Computed values

According to hybrid DFT (HSE06), tetragonal Zn$_{2}$GeSiP$_{4}$ [#82] has a theoretical direct gap E$_{g}$^dir of 2.07 eV.
According to hybrid DFT (HSE06), AgCuZnSnSe4 [I-4] has a theoretical direct gap E$_{g}$^dir of 0.79 eV and a theoretical band gap in the presence of spin-orbit coupling of 0.71 eV. Experimentally, AgCuZnSnSe4 (alloy, I-4) has a band gap of 1.12 eV (film).
According to hybrid DFT (HSE06), monoclinic Sc$_{2}$MnNiO$_{6}$ [#14] has a theoretical direct gap E$_{g}$^dir of 3.67 eV.
According to hybrid DFT (HSE06), monoclinic MgCu$_{2}$SiTe$_{3}$S [#8] has a theoretical direct gap E$_{g}$^dir of 1.75 eV.
According to DFT (r2SCAN), tetragonal BeLiAs [#129] has a theoretical direct gap E$_{g}$^dir of 1.75 eV.
According to r2SCANh, tetragonal Al$_{2}$BiS$_{4}$ [#126] has a theoretical direct gap E$_{g}$^dir of 3.60 eV, a density ρ of 3.76 g/cm3 and an energy above the convex hull of competing phases of -43 meV/atom.
According to hybrid DFT (HSE06), trigonal Pb$_{2}$GeTeSe$_{2}$ [#156] has a theoretical direct gap E$_{g}$^dir of 0.88 eV and a theoretical band gap in the presence of spin-orbit coupling of 0.48 eV.
At the hybrid DFT (HSE06) level, Cs2Ce2Se5 [Cmce] shows a theoretical direct gap E$_{g}$^dir of 1.15 eV.
At the hybrid DFT (HSE06) level, orthorhombic InSmS$_{3}$ [#26] (remark: 4f levels left out) shows a theoretical direct gap E$_{g}$^dir of 2.36 eV and a theoretical band gap in the presence of spin-orbit coupling of 2.21 eV.
At the hybrid DFT (HSE06) level, cubic WMgSrBaO$_{6}$ [#216] shows a theoretical direct gap E$_{g}$^dir of 4.40 eV.
At the hybrid DFT (HSE06) level, monoclinic CdNa$_{2}$Ge$_{2}$S$_{6}$ [#9] shows a theoretical direct gap E$_{g}$^dir of 3.45 eV.
At the PBE0 level, cubic SrGeO$_{3}$ [#221] shows a theoretical direct gap E$_{g}$^dir of 3.52 eV, a density ρ of 6.32 g/cm3 and an energy above the convex hull of competing phases of 120 meV/atom. Measurements on SrGeO3 (Pm-3m) find a smallest direct gap of 3.5 eV (cubic perovskite). Measurements on SrGeO3 (triclinic, P-1) find a density of 4.47 g/cm³ (direct density measurement).